Computed values

As measured, Hg3Tl2Te4 (C2/c) has an optical gap of 0.9 eV (at an unstated temperature). When Hg3Tl2Te4 (C2/c) (on the r2SCAN+rVV10 structure) is calculated with HSE06 with spin-orbit coupling, the calculated band gap Eg is 1.12 eV.

When NaInTe2O6 (Pbca) (on the r2SCAN structure) is calculated with r2SCAN0, the calculated band gap Eg is 5.34 eV.

When BeO (P63mc) is measured, the band gap is 10.4 eV. We ran HISS on wurtzite beryllium monoxide (P6_3mc) (on the r2SCAN structure) and found that its calculated band gap Eg is 10.85 eV.

When ZnLi2Ge (F-43m) (on the r2SCAN structure) is calculated with PBE0, the calculated band gap Eg is 0.94 eV.

Experimentally, HfO2 (P21/c) has a band gap of 5.9 eV. When monoclinic hafnium(IV) oxide is calculated with HSE06, corrected for spin-orbit coupling, the calculated band gap Eg is 5.72 eV.

We ran HSE06+D3 on CsSbS2 (P21/c) and found that its calculated band gap Eg is 2.66 eV.

As measured, C (Fd-3m) has a band gap of 5.47 eV (diamond, undoped). When diamond (carbon) is calculated with rev-vdW-DF2, the calculated band gap Eg is 4.18 eV.

As measured, ZrCuRbSe3 (Cmcm) has a band gap of 0.95 eV (diffuse reflectance). We ran HSE06 with spin-orbit coupling on ZrCuRbSe3 (Cmcm) (on the r2SCAN+rVV10 structure) and found that its calculated band gap Eg is 0.94 eV.

In the lab, GeS2 (phase not stated) shows a band gap of 3.4 eV. We ran PBE0 on beta-GeS2 (P21/c) (remark: it relaxed far from the starting structure) and found that its calculated band gap Eg is 4.26 eV.

We ran r2SCAN0 on Cu12Sb4S13 (I-43m) and found that its calculated band gap Eg is 0.00 eV.

When FeGa3 (P42/mnm) (on the r2SCAN structure) is calculated with PBEsol with its own U and V (remark: with U alone), the calculated band gap Eg is 0.00 eV.

We ran DD-r2SCANH with spin-orbit coupling on caesium tin iodide (Pnma) (on the r2SCAN+rVV10 structure) (remark: it relaxed far from the starting structure) and found that its calculated band gap Eg is 1.01 eV.

When Ba(IO3)2·H2O (C2/c) is calculated with revPBE, the calculated band gap Eg is 3.81 eV.

When tetragonal lanthanum oxide chloride (P4/nmm) (on the r2SCAN structure) is calculated with LC-ωPBE, the calculated band gap Eg is 10.99 eV.

In the lab, AlP (F-43m) shows a band gap of 2.45 eV (zincblende, 298 K, indirect). When zinc-blende aluminum monophosphide (F-43m) is calculated with B3LYP, the calculated band gap Eg is 2.99 eV.

When CdSiP2 (I-42d) is measured, the band gap is 2.2 eV (chalcopyrite, 0 K). When cadmium silicon diphosphide chalcopyrite (on the r2SCAN structure) is calculated with hybrid DFT (HSE06), the calculated band gap Eg is 2.00 eV.